Calculated properties

Compound  Space group  Functional  Remark  Result  experiment
cubic Pb₁₆MnTi₁₅O₄₈  Fm3̄m  r2SCANh  the magnetic order is undecided  largest atomic magnetic moment 2.54 μB; μ_0M_s 0.04 T  -
cubic double perovskite Ba₂CaOsO₆  -  DFT (r2SCAN)  -  shear modulus 62 GPa; E 159 GPa  -
wurtzite-kesterite Cu₂ZnSiS₄  -  hybrid DFT (HSE06)  -  calculated VBM–CBM gap 3.07 eV  Cu2ZnSiS4 (orthorhombic, wurtzite-derived, Pmn21): band gap = 3.25 eV
ZrNiGe2  P4/nmm  DFT (r2SCAN)  -  E_form -0.60 eV/atom  -
trirutile MgSb₂O₆  -  DFT (r2SCAN)  -  cell volume per atom 11.2 Å³ per atom  volume = 10.97 Å³/atom (diffraction)
weberite-type La₃TaO₇  Cmcm  B3LYP  -  calculated VBM–CBM gap 5.42 eV  band gap = 4.6 eV (orthorhombic weberite)
hexagonal Ti₁₀Ge₃As₃  P6̄2m  DFT (LDA)  -  surface energy γ of the lowest-energy face in its most stable termination 1.38 J m-2; electron work function for the energetically most favorable surface orientation and termination 4.30 eV  -
Ca15PbBi32O64  C2/m  r2SCAN+rVV10  -  E_form -1.85 eV/atom  -